Calculated properties

| formula | symmetry | system | theory | remark | result | experimental value |
|---|---|---|---|---|---|---|
| silver metagermanate | Cmc2_1 | at the lattice parameters of Na2GeO3 | DFT-PBEsol | doubtful | density of states within about 0.4 eV of the Fermi level 0.061 states/eV per atom | - |
| GeHf2N4 | Pm | - | DFT-PBE | - | volume 15.4 Å³ per atom | - |
| La2YLuO6 | P3m1 | - | DFT-PBEsol | - | bulk modulus 140 GPa | - |
| CdSiN2 | R3m | -1% biaxial strain parallel to (0001) | DFT (LDA) | - | energy relative to the unstrained cell 2.781 meV/atom; mean in-plane stress, positive in tension -3.063 GPa | - |
| HfZrN2 | P-6m2 | +0.5% uniaxial strain along [1-100] | AM05 | - | density of states within about 0.2 eV of the Fermi level 0.268 states/eV per atom | - |
| Sr2PbMnO6 | P-3m1 | - | DFT-PBEsol | not the ground state | formation energy -1.92 eV per atom | - |
| 4H-silicon | - | - | GFN1-xTB (tight binding) | - | elastic constant C44 37.98 GPa; Poisson's ratio (Hill average) 0.269; Vickers hardness (empirical estimate) 6.906 GPa; longitudinal speed of sound in a polycrystal 8.257 km/s; transverse speed of sound in a polycrystal 4.645 km/s; elastic Debye temperature 549.1 K | Si (Fd-3m): Poisson's ratio 0.279, Vickers hardness 11.7 GPa (175 g load), longitudinal speed of sound 9050 m/s (average value), transverse speed of sound 5.34 km/s, Debye temperature 645 K (single crystal, 280 K) |
| cuprous oxide | Pn-3m | +4.5% biaxial strain parallel to (001) | PBE+D3 | - | volume 13.3 Å³ per atom | unstrained Cu2O (Pn-3m): volume 12.96 Å³/atom (diffraction) |
| Mo6NiSe8 | R-3 | - | DFT-PBEsol | - | lattice constant a 9.526 Å; lattice constant c 10.84 Å; density 7.406 g/cm³; mean distance to the nearest neighbour 2.470 Å | - |
| LiPbN | P4_2/mmc | - | DFT-PBE | doubtful: it includes the strain energy of another functional's geometry | formation energy 0.22 eV per atom | - |
| ordered TiW0.5Mo0.5C2 | C2/m | +3% biaxial strain parallel to (001) | DFT (r2SCAN) | - | lattice constant a 10.54 Å; lattice constant b 3.151 Å; lattice constant c 5.228 Å; density 8.227 g/cm³; mean distance to the nearest neighbour 2.157 Å; shortest distance from Ti to its first shell of neighbours 2.150 Å | - |
| ordered Ge0.25Si0.75 | P3 | - | mBJ | doubtful | mean electron effective mass 0.31 electron masses | - |